DFT results

Q: What does DFT-PBEsol give for In (space group I4/mmm)?
A: The volume per atom is 25.6 Å^3/atom.
In the lab, In (I4/mmm) shows a volume of 25.49 Å³/atom (diffraction).

Task: estimate the RPBE result for Ti4O7 (space group P-1).
Answer: volume per atom 11.0 Å^3/atom
Experimentally, Ti4O7 (P-1) has a volume of 10.57 Å³/atom (diffraction).

Q: What does DFT-PBE give for scheelite-type PbMoO4?
A: The volume per atom is 15.6 Å^3/atom.
Experimentally, it has a volume of 14.88 Å³/atom (diffraction).

Task: estimate the r2SCAN+rVV10 result for magnesite (MgCO3) (space group R-3c).
Answer: volume per atom 9.2 Å^3/atom
Measurements on it find a volume of 9.29 Å³/atom (diffraction).

Task: estimate the DFT-PBEsol result for Ba2 Gd1 In1 Se5 (space group Cmc2_1).
Answer: volume per atom 29.1 Å^3/atom
In experiments on it, the volume is 29.57 Å³/atom (153 K, diffraction).

Q: What does PBE0 give for Co1 P1 (space group Pnma)?
A: The volume per atom is 11.1 Å^3/atom.
Experimentally, it has a volume of 11.66 Å³/atom (diffraction).

Q: What does vdW-DF2 give for B6 Ce1 (space group Pm-3m)?
A: The volume per atom is 10.3 Å^3/atom.
Measurements on it find a volume of 10.11 Å³/atom (100 K, diffraction).

Task: estimate the HSE06+D3 result for YbPO4 (space group I41/amd).
Answer: volume per atom 11.4 Å^3/atom
In the lab, it shows a volume of 11.52 Å³/atom (diffraction).

Task: estimate the DFT-PBEsol result for CeRh3 (space group Pm-3m).
Answer: volume per atom 16.0 Å^3/atom
As measured, CeRh3 (Pm-3m) has a volume of 16.28 Å³/atom (diffraction).

Task: estimate the BEEF-vdW result for Ge3 Lu5 (space group P6_3/mcm).
Answer: volume per atom 23.3 Å^3/atom

Task: estimate the r2SCAN, at 300 K with vibrations result for skutterudite PrRu4P12.
Answer: volume per atom 15.6 Å^3/atom

Q: What does DFT-r2SCAN give for EuTiO3 (space group Pm-3m)?
A: The volume per atom is 11.8 Å^3/atom.
In the lab, it shows a volume of 11.91 Å³/atom (diffraction).

Q: What does HSE06+D3 give for AlB2-type MnB2?
A: The volume per atom is 8.0 Å^3/atom.
In the lab, it shows a volume of 7.92 Å³/atom (diffraction).

Q: What does HSEsol give for Tl2TeI6 (space group P21/c)?
A: The volume per atom is 39.7 Å^3/atom.
Experiment gives Tl2TeI6 (P21/c) a volume of 40.12 Å³/atom (diffraction).

Q: What does DFT (LDA) give for Li2SO4·H2O (space group P21)?
A: The volume per atom is 9.6 Å^3/atom.
Experimentally, it has a volume of 10.33 Å³/atom (diffraction).

Q: What does PBE0 give for cubic double perovskite Ba2ZnWO6?
A: The volume per atom is 13.4 Å^3/atom.
As measured, Ba2ZnWO6 (Fm-3m) has a volume of 13.37 Å³/atom (diffraction).